| Compound | Symmetry | System | Theory | Remark | Result | lab value |
|---|---|---|---|---|---|---|
| Pb2SSe | P4mm | Cl substituting for S, 1 in 8 | HSE06 | - | calculated largest energy gap near the Fermi level 0.335 eV; calculated HOMO-LUMO gap 0.000 eV | undoped PbS0.5Se0.5 (alloy, Fm-3m): band gap = 0.33 eV (300 K) |
| copper zinc iodide Cu2ZnI4 | P-42m | neutral Cu antisite on the Zn site, supercell of 28 atoms | vdW-DF3-opt1 | - | calculated largest energy gap near the Fermi level 1.368 eV; calculated HOMO-LUMO gap 0.000 eV | Cu2ZnI4 (I-42m): band gap = 3.1 eV (film, optical absorption) |
| barium tungsten oxide BaWO4 | C2/c | Si-for-O substitution, 1 of 16 replaced | HSE06 | - | calculated largest energy gap near the Fermi level 2.363 eV; calculated HOMO-LUMO gap 2.008 eV | - |
| Ca5MgS6 | C2/m | neutral Li interstitial, 36-atom cell | MS0 | - | calculated largest energy gap near the Fermi level 3.283 eV; calculated HOMO-LUMO gap 0.000 eV | - |
| Ga4Al3Sb7 | R3 | - | r²SCAN+rVV10 | - | calculated largest energy gap near the Fermi level 1.016 eV; calculated HOMO-LUMO gap 1.016 eV | - |
| Ge2Bi2Te5 | R3m | Mg-for-Bi substitution (site 1 of 2), 12.5% Mg doping | HSE06 | - | calculated largest energy gap near the Fermi level 0.606 eV; calculated HOMO-LUMO gap 0.000 eV | - |
| Ga5PSb4 | I-4 | - | HSE06 | - | calculated largest energy gap near the Fermi level 1.158 eV; calculated HOMO-LUMO gap 1.158 eV | - |
| 3R-GaSe | - | - | LDA+U | - | calculated largest energy gap near the Fermi level 0.776 eV; calculated HOMO-LUMO gap 0.776 eV | band gap = 2.1 eV (Photoluminescence) |
| B24AuSi7 | Cm | near configuration | PBEsol | doubtful: the moment doesn't fit the electron count, so bands are partly filled on this k-mesh | calculated largest energy gap near the Fermi level 0.476 eV; calculated HOMO-LUMO gap 0.000 eV | - |
| RbSbS2 | P-1 | Pb substituting for Sb (site 2 of 2), 12.5% Pb | r²SCAN | - | calculated largest energy gap near the Fermi level 1.468 eV; calculated HOMO-LUMO gap 0.478 eV | - |
| LaTaO4 | Cmc21 | Te substituting for Ta, 12.5% Te | r²SCAN | - | calculated largest energy gap near the Fermi level 1.911 eV; calculated HOMO-LUMO gap 0.657 eV | - |
| intermetallic FeGa3 | P4_2/mnm | - | HSE06 | - | calculated largest energy gap near the Fermi level 0.941 eV; calculated HOMO-LUMO gap 0.941 eV | - |
| lanthanum gold antimonide LaAuSb | P6_3/mmc | As-for-Sb substitution, 1 of 12 replaced | LC-ωPBE | doubtful | calculated largest energy gap near the Fermi level 2.667 eV; calculated HOMO-LUMO gap 2.667 eV | - |
| CdSnO3 | R32 | Ag substituting for Cd, 1 in 6 | HSE06 | - | calculated largest energy gap near the Fermi level 0.740 eV; calculated HOMO-LUMO gap 0.000 eV; cell spin magnetic moment 1.002 Bohr magnetons; highest spin moment of any atom 0.396 Bohr magnetons | undoped CdSnO3 (Pnma): band gap = 3.0 eV (powder) |
| Bi2Al4O9 | Pbam | As substituting for O (site 3 of 4), 1 in 18 | DD-r²SCANH | - | calculated largest energy gap near the Fermi level 2.457 eV; calculated HOMO-LUMO gap 2.457 eV; cell spin magnetic moment 1 Bohr magnetons; highest spin moment of any atom 0.446 Bohr magnetons | - |
| Cs2CdS2 | Ibam | Zn substituting for Cd, 1 in 6 | HSE12 | - | calculated largest energy gap near the Fermi level 3.640 eV; calculated HOMO-LUMO gap 3.640 eV | - |